First-principles data

HSE06+D3(BJ) gives chlorine substituting for sulfur (Cl_S) (2-fold site) in orthorhombic SbAsS3 [Pnma] (site fraction 1/24) a calculated widest gap near the Fermi level of 1.173 eV and a calculated gap between filled and empty levels of 0.000 eV. In experiments on SbAsS3 (amorphous), the optical gap is 1.87 eV (film, 298 K, indirect allowed Tauc fit, after 532 nm laser illumination, optical transmission).
LDA gives sodium substituting for niobium (Na_Nb) in layered LiNbO2 (site fraction 1/8) a calculated widest gap near the Fermi level of 0.378 eV and a calculated gap between filled and empty levels of 0.000 eV.
HSE06@PBE predicts that a neutral sulfur-site vacancy (V_S) (site 2 of 4) in triclinic CdHgZnS3 [P1] (24 atoms per supercell) has a calculated widest gap near the Fermi level of 1.988 eV and a calculated gap between filled and empty levels of 1.988 eV.
r²SCAN+rVV10 predicts that monoclinic La2NiZnO6 [C2/m] has a calculated widest gap near the Fermi level of 1.158 eV and a calculated gap between filled and empty levels of 1.158 eV.
vdW-DF gives a neutral scandium-site vacancy (V_Sc) (site 4 of 4) in monoclinic ordered Sc0.875Ga0.125N [C2/m] (32 atoms per supercell) (remark: doubtful: the moment doesn't fit the electron count, so bands are partly filled on this k-mesh) a calculated widest gap near the Fermi level of 0.653 eV and a calculated gap between filled and empty levels of 0.000 eV.
HSE06+D3(BJ) predicts that tellurium substituting for phosphorus (Te_P) in trigonal HgAsP [P3m1] (site fraction 1/9) has a calculated widest gap near the Fermi level of 0.376 eV and a calculated gap between filled and empty levels of 0.000 eV.
vdW-DF3-opt2 predicts that neutral hydrogen at an interstitial site (H_i) in orthorhombic ordered Sn0.5Si0.5O2 [Cmmm] (24 atoms per supercell) has a calculated widest gap near the Fermi level of 2.019 eV and a calculated gap between filled and empty levels of 0.000 eV.
HSE06 predicts that P substituting for N (site 3 of 6) in YSc2In3N6 [Pmm2] (1 in 12) has a calculated widest gap near the Fermi level of 1.335 eV and a calculated gap between filled and empty levels of 1.335 eV.
HSE06 predicts that tetragonal Na4UO5 [I4/m] has a calculated widest gap near the Fermi level of 4.120 eV and a calculated gap between filled and empty levels of 4.120 eV.
r²SCAN+D3(BJ) gives bromine substituting for selenium (Br_Se) in monoclinic AlSeAt [C2/m] (site fraction 1/12) a calculated widest gap near the Fermi level of 1.436 eV and a calculated gap between filled and empty levels of 0.000 eV.
HSE06 predicts that chalcopyrite AgGaS2 has a calculated widest gap near the Fermi level of 2.223 eV and a calculated gap between filled and empty levels of 2.223 eV. Measurements on it find a band gap of 2.7 eV (77 K, photoluminescence excitation).
HSE06 gives orthorhombic ordered Sn0.25Si0.25Ge0.5 [Amm2] a calculated widest gap near the Fermi level of 0.516 eV and a calculated gap between filled and empty levels of 0.516 eV.
HSE06 predicts that a neutral mercury-site vacancy (V_Hg) (site 1 of 2) in monoclinic ordered Cd0.2Hg0.4Zn0.4Te [Cm] (30 atoms per supercell) has a calculated widest gap near the Fermi level of 0.877 eV and a calculated gap between filled and empty levels of 0.000 eV.
rVV10 predicts that ZnMoO4 [P2/c] has a calculated widest gap near the Fermi level of 2.192 eV and a calculated gap between filled and empty levels of 2.192 eV. When ZnMoO4 (P2/c) is measured, the band gap is 3.17 eV (powder, diffuse reflectance).
HSE06 gives tin substituting for indium (Sn_In) in monoclinic ordered In0.5Al1.5NP [Pm] (site fraction 1/4) a calculated widest gap near the Fermi level of 0.549 eV and a calculated gap between filled and empty levels of 0.000 eV.
HSE06+D3(BJ) gives rhombohedral AlBNP [R3m] a calculated widest gap near the Fermi level of 1.556 eV and a calculated gap between filled and empty levels of 1.556 eV.
HSE06 gives a neutral sulfur-site vacancy (V_S) (next to 1 S) in a sheet of AsS2 (30 atoms per supercell) a calculated widest gap near the Fermi level of 2.446 eV and a calculated gap between filled and empty levels of 2.446 eV.
sX-LDA predicts that a neutral tellurium-site vacancy (V_Te) (site 3 of 4) in monoclinic Cd4Hg3Se3Te4 [Cm] (42 atoms per supercell) has a calculated widest gap near the Fermi level of 0.471 eV and a calculated gap between filled and empty levels of 0.471 eV.
AM05 predicts that bismuth substituting for calcium (Bi_Ca) in rhombohedral SrCaNI [R3m] (site fraction 1/7) has a calculated widest gap near the Fermi level of 1.255 eV and a calculated gap between filled and empty levels of 0.189 eV.
HSE06 predicts that monoclinic Cd4SiSe6 [Cc] has a calculated widest gap near the Fermi level of 1.780 eV and a calculated gap between filled and empty levels of 1.780 eV. In experiments on Cd4SiSe6 (Cc), the band gap is 1.74 eV (single crystal, direct, photocurrent quantum yield spectra).
HSE06 predicts that a neutral P vacancy in RaCd2P2 [I4/mmm] (25-atom cell) has a calculated widest gap near the Fermi level of 1.197 eV and a calculated gap between filled and empty levels of 0.000 eV.
HSE06 predicts that cubic CoAsS [P213] has a calculated widest gap near the Fermi level of 1.739 eV and a calculated gap between filled and empty levels of 1.739 eV. Experiment gives CoAsS (cobaltite, Pca21) a band gap of 0.5 eV.
HSE06+D3(BJ) gives a neutral selenium antisite on the tin site (Se_Sn) in monoclinic ordered Sn0.5Ge0.5S0.5Se1.5 [C2/m] (24 atoms per supercell) a calculated widest gap near the Fermi level of 0.690 eV and a calculated gap between filled and empty levels of 0.690 eV.
DD-PBE0 predicts that scheelite SrWO4 has a calculated widest gap near the Fermi level of 7.473 eV and a calculated gap between filled and empty levels of 7.473 eV.
PBEsol+D3(BJ) predicts that a neutral oxygen-site vacancy (V_O) in tetragonal InSb2O4Br [P4/mmm] (32 atoms per supercell) has a calculated widest gap near the Fermi level of 0.508 eV and a calculated gap between filled and empty levels of 0.454 eV.
optB88-vdW predicts that rhombohedral SrReF6 [R-3] has a calculated widest gap near the Fermi level of 1.567 eV and a calculated gap between filled and empty levels of 1.567 eV.
TM gives CdS [P1] a calculated widest gap near the Fermi level of 1.275 eV and a calculated gap between filled and empty levels of 1.275 eV. In the lab, CdS (hexagonal, P63mc) shows a band gap of 2.42 eV.
r2SCAN gives Ga substituting for Zn in CdZnO2 [I-42d] (1 in 8) a calculated widest gap near the Fermi level of 0.330 eV and a calculated gap between filled and empty levels of 0.000 eV.
PBEsol predicts that titanium substituting for scandium (Ti_Sc) (5-fold site) in monoclinic Sc3AlO6 [C2/m] (site fraction 1/12) (remark: doubtful) has a calculated widest gap near the Fermi level of 2.704 eV.
DD-PBE0 gives cubic Fr2NaTlCl6 [Fm-3m] (remark: doubtful) a calculated widest gap near the Fermi level of 4.511 eV.
AM05 predicts that A-type Y2O3 [P-3m1] has a calculated widest gap near the Fermi level of 4.154 eV and a calculated gap between filled and empty levels of 4.154 eV. In the lab, Y2O3 (Ia-3) shows a band gap of 5.6 eV (approximate).
HSE06+D3 predicts that trigonal Zr2SnS6 [P-3m1] has a calculated widest gap near the Fermi level of 1.874 eV and a calculated gap between filled and empty levels of 1.874 eV.